Calculated properties

Crystal; Space group; Case; Functional; Computed VBM–CBM gap [eV]; measured
Ag4Al3; Immm, #71; biaxial ε_∥ = -2%, (001) plane; HSE; 0.00; -
Cu2CrS4; I-42m, #121; under 8 GPa pressure; HSE; 1.06; -
Ru2CuAl3; P3m1, #156; -; GGA-PBEsol; 0.00; -
Ni2CuAl3; Cmmm; -; MS1; 0.00; -
Ba2CdBi2; Cmc21, #36; -; HSE; 0.47; -
chalcopyrite LiInTe2; -; biaxial ε_∥ = +1.6%, (110) plane; r²SCAN; 1.84; unstrained LiInTe2 (chalcopyrite, I-42d): band gap 1.46 eV
GeSnSSe; Cm, #8; -; vdW-DF-cx; 0.56; -
Ag2ZnSiS4; I-42m, #121; -; HSE; 2.38; Ag2ZnSiS4 (Pc): optical gap 3.28 eV (at an unstated temperature, by diffuse reflectance spectroscopy)